Calculated properties

PBEsol gives Be5Fe [#216] (spins ferromagnetic) a formation energy from the elements of -0.1 eV atom⁻¹. HSE12 gives Mn3Sn2 [#62] (-1.5% biaxial strain in the (001) plane) a density of states N(E) averaged over approximately EF ± 0.4 eV of 0.285 states/eV per atom, a spin polarisation in the vicinity of the Fermi level of -2.85 % and a max. atomic spin moment ms of 4.425 μB. Experimentally, unstrained Mn3Sn2 (Pnma) has an ordered moment of 3 μB (powder, for Mn, neutron diffraction at low temperature). PBEsol predicts that Ba5Se4Te [I4/m] has a directionally averaged hole effective mass (harmonic mean) of 0.421 m_0. PBEsol predicts that Fe10Ga5Si [Immm] has a volume of 12 Å³/atom. PBEsol gives HfCo2Sn [#131] (spins alternating (110) planes) (remark: doubtful) a net magnetic moment μ of 0.0 μ_B/atom. In experiments on HfCo2Sn (Fm-3m), the net moment is 0.502 μB/atom (or 2.15 when corrected for impurity phases, extrapolated to 0 K, by SQUID magnetometry, on an arc-melted, annealed sample). AM05 predicts that IrFe8 [#139] has a density of states N(E) averaged over approximately EF ± 0.2 eV of 1.606 states/eV per atom and a max. atomic spin moment ms of 0.000 μB. r2SCAN predicts that Mo2IrO6 [#164] (at 5 GPa) (remark: not the ground state) has a volume of 10 Å³/atom. PET-OMat-S (machine-learned potential) gives YAuSi [#194] (on the lattice of YCuSi) a Voigt–Reuss–Hill shear modulus of 69.07 GPa, an E_VRH of 180.6 GPa, a C11 of 296.5 GPa, a C12 of 149.6 GPa, a C13 of 107.3 GPa and a C33 of 167.7 GPa. r2SCAN gives Os2Rh5Cu [#139] (on the lattice of Fe2Rh5Cu) a density of states N(E) averaged over approximately EF ± 0.4 eV of 1.159 states/eV per atom. LDA (VWN) gives VTaCTe2 [#156] a computed band gap Eg of 0.0 eV. optB88-vdW gives NbPdSi [#62] (+1.2% biaxial strain in the (010) plane) a computed band gap Eg of 0.0 eV. PBEsol gives Ag12Al5Ga [#189] a computed band gap Eg of 0.0 eV. LDA predicts that NaNCO [#160] has an electron effective mass of 0.65 m_0. HSE06 gives TiIrGe [P-6m2] a density of states N(E) averaged over approximately EF ± 0.2 eV of 0.489 states/eV per atom, an average electron speed at the Fermi level of 5.743 10⁵ m/s, a Voigt–Reuss–Hill shear modulus of 87.41 GPa, an E_VRH of 231.6 GPa, an energy difference ΔE with respect to the Pnma phase of 29.01 meV atom⁻¹ and a Poisson's ratio from the Hill-averaged bulk and shear moduli of 0.325. AM05 gives cubic perovskite SrTaO3 (+4.5% biaxial strain in the (110) plane) a volume of 14 Å³/atom. LDA gives LaNiO3 [R-3c] (+1.2% uniaxial strain along [1-100]) (remark: doubtful: the average over energy may be far from the value at the Fermi level itself, and can even change the other way) a density of states N(E) averaged over approximately EF ± 0.2 eV of 0.395 states/eV per atom. optB88-vdW predicts that Ba2ZnAl [Imm2] (-0.75% biaxial strain in the (100) plane) (remark: doubtful: the k-mesh, or the interpolation on it, may be too coarse) has a density of states N(E) averaged over approximately EF ± 0.2 eV of 0.758 states/eV per atom, an average electron speed at the Fermi level of 3.638 10⁵ m/s and a total energy per atom referenced to zero strain of 0.971 meV atom⁻¹. PBEsol gives CaLiSb2 [#139] a density of states N(E) averaged over approximately EF ± 0.2 eV of 0.514 states/eV per atom. WC predicts that PtPd2Au [#123] (+1% biaxial strain in the (001) plane) has a density of states N(E) averaged over approximately EF ± 0.2 eV of 1.524 states/eV per atom and an average electron speed at the Fermi level of 2.624 10⁵ m/s. PBEsol predicts that InSbS2 [#10] has a formation energy from the elements of -0.3 eV atom⁻¹. HSEsol gives a sheet of Cd4Se3Te a computed band gap Eg of 0.2 eV. PET-OMAD-S (machine-learned potential) predicts that Sc4SnGeSe2 [#10] has a volume of 21 Å³/atom. SevenNet-l3i5 (machine-learned potential) gives HfPdNi2Si4 [Pm] a formation energy from the elements of -0.5 eV atom⁻¹. r2SCAN gives Mg2Hf2Pt4SbAs3 [#5] (-0.8% biaxial strain in the (001) plane) a volume of 19 Å³/atom. optB88-vdW gives HgZnO2 [#166] (-2.4% biaxial strain in the (10-10) plane, other dimensions held) an electron effective mass of 0.37 m_0. OFR2 predicts that Cu3Se2 [R32] (+3.6% biaxial strain in the (0001) plane) has a density of states N(E) averaged over approximately EF ± 0.2 eV of 0.693 states/eV per atom. r²SCAN+rVV10 gives C2H2N2O [#62] a volume of 11 Å³/atom. HSE06 gives NiCu6 [#12] a computed band gap Eg of 0.0 eV. PBE0 gives InSiTe3 [#12] a computed minimum direct band gap of 1.840 eV. LDA predicts that Ca5Au2 [C2/c] (remark: doubtful: it includes the strain energy of another functional's geometry) has a formation energy from the elements of -0.5 eV atom⁻¹. PBEsol predicts that CuSiP2 [I-42d] (-3.6% uniaxial strain along [100]) has a density of states N(E) averaged over approximately EF ± 0.2 eV of 0.492 states/eV per atom, a total energy per atom referenced to zero strain of -0.383 meV atom⁻¹ and a uniaxial stress (+ tensile, − compressive) of -0.227 GPa. AFQMC predicts that SnS [P21/m] has an atomization energy per atom of 3.721 eV atom⁻¹. Experimentally, SnS (Pnma) has a cohesive energy of 682 kJ/mol, or 3.53 eV per atom (heats of formation).